zinc-blende ZnS (F-43m), (110) surface / r²SCAN+rVV10 / ionization potential 6.31 eV [lab value: ionisation energy = 7.5 eV ((110) face, photoemission)]
MgCd3(CO3)4 (R-3, #148), (01-18) face / r²SCAN+rVV10 / ionization potential 6.56 eV
InAsSe (Pbam, #55), (100) face / r²SCAN+rVV10 / ionization potential 5.49 eV
CaY2Te4 (P2/m, #10), (111) face / r²SCAN+rVV10 / ionization potential 5.23 eV
ZnInAlS4 (I-4, #82), (100) face / r²SCAN+rVV10 / ionization potential 6.59 eV
Cu2NiO3 (Pmmn), (001) surface / DFT-r2SCAN / ionization potential 4.29 eV
TaVO5 (Pnma, #62), (100) face / DFT-r2SCAN / ionization potential 8.55 eV
MgAl2GeN4 (Pmn2_1, #31), (010) face / r²SCAN+rVV10 / ionization potential 4.95 eV
Ag2MgGeTe4 (I-42m, #121), (001) face / DFT-r2SCAN / ionization potential 5.14 eV
Mg2GaPN4 (Pmn21), (110) surface / DFT-r2SCAN / ionization potential 4.47 eV
Au2(SeO3)2(SeO4) (Cmc21), (100) surface / r²SCAN+rVV10 / ionization potential 8.83 eV
LuWO4 (P2/c, #13), (11-1) face / DFT-r2SCAN / ionization potential 4.15 eV